Calculated properties

DFT-PBEsol gives GaAlPSb (space group R3m) (-1.5% biaxial strain in the (0001) plane) a cell volume per atom of 23.9 A^3/atom. PET-OMat-S (machine-learned potential) gives δ3-molybdenum mononitride (uniaxial [0001] strain of -1%) a cell volume per atom of 10.1 A^3/atom. In experiments on unstrained MoN (P63mc), the volume is 10.01 Å³/atom (diffraction). DFT (r2SCAN) gives NaCl-type lanthanum phosphide (-1.2% (001) biaxial strain) a total energy per atom referenced to zero strain of 5.150 meV atom⁻¹ and an average of the two in-plane principal stresses (tension taken as positive) of -2.427 GPa. DFT (LDA) predicts that B2 potassium bromide (pressure: 2 GPa) has a calculated band gap of 4.31 eV. In the lab, KBr (Fm-3m) at ambient pressure shows a band gap of 7.3 eV (threshold of recombination-luminescence excitation). DFT (LDA) gives monoclinic TiNbMo2 (space group P2/m) a density of electronic states g(E) within roughly 0.2 eV on either side of the Fermi level of 1.113 states/eV per atom and an avg. Fermi velocity v_F of 3.978 10⁵ m/s. PET-OMat-S (machine-learned potential) predicts that half-Heusler yttrium platinum bismuthide has a lowest zone-center optical phonon frequency (negative if imaginary) of 108.1 cm^-1. DFT (r2SCAN) predicts that copper has a density of electronic states g(E) within roughly 0.2 eV on either side of the Fermi level of 0.284 states/eV per atom, an avg. Fermi velocity v_F of 11.51 10⁵ m/s, a Hill-averaged shear modulus G_H of 57.16 GPa, an aggregate Young's modulus Y (VRH) of 153.4 GPa, an elastic constant C11 of 198.9 GPa and an elastic constant C12 of 142.7 GPa. In the lab, it shows a shear modulus of 48.3 GPa (fcc), a Young's modulus of 124 GPa (bulk), a C11 of 176.2 GPa (single crystal, extrapolated to 0 K) and a C12 of 122 GPa. DFT (r2SCAN) gives hexagonal MoReSe4 (space group P-6m2) a density of electronic states g(E) within roughly 0.2 eV on either side of the Fermi level of 0.602 states/eV per atom. DFT-PBE predicts that hexagonal close-packed aluminum has a cell volume per atom of 16.5 A^3/atom. In the lab, Al (Fm-3m) shows a volume of 16.60 Å³/atom (diffraction). DFT (LDA) predicts that Ga3AlN4 (space group Cm) (+3% biaxial strain in the (100) plane, other dimensions held) has a m_h* (harmonic average over directions) of 0.456 m0, a total energy per atom referenced to zero strain of 28.81 meV atom⁻¹ and an average of the two in-plane principal stresses (tension taken as positive) of 13.13 GPa. WC gives a two-dimensional crystal of cobalt bromide (uniaxial strain of +1.6% parallel to the shortest primitive vector) a density of electronic states g(E) within roughly 0.2 eV on either side of the Fermi level of 1.614 states/eV per atom, a spin polarisation near the Fermi level of -84.42 % and a largest on-site spin moment of 2.390 μB. DFT-PBE predicts that tetragonal NiSi3P4 (space group I-42m) (pressure: 6 GPa) has a lowest zone-center optical phonon frequency (negative if imaginary) of 123.2 cm^-1. EAM (force field) gives hexagonal Ni3Pd (space group P-6m2) a Hill-averaged shear modulus G_H of 55.05 GPa, an aggregate Young's modulus Y (VRH) of 146.1 GPa, an elastic constant C11 of 240.5 GPa, an elastic constant C12 of 124.9 GPa, an elastic constant C13 of 79.37 GPa and an elastic constant C33 of 228.3 GPa. PET-MAD-S 1.6 (machine-learned potential) predicts that hexagonal palladium diselenide (space group P63/mmc) (pressure: 3 GPa) has a cell volume per atom of 20.6 A^3/atom. In experiments on PdSe2 (Pbca) at ambient pressure, the volume is 21.20 Å³/atom (diffraction). DFT (LDA) predicts that InAuSb2 (space group P-4m2) has a lowest zone-center optical phonon frequency (negative if imaginary) of 32.14 cm^-1. MEAM (force field) predicts that L12 PdCu3 (+1% (001) biaxial strain) has a total energy per atom referenced to zero strain of 0.948 meV atom⁻¹ and an average of the two in-plane principal stresses (tension taken as positive) of 1.233 GPa.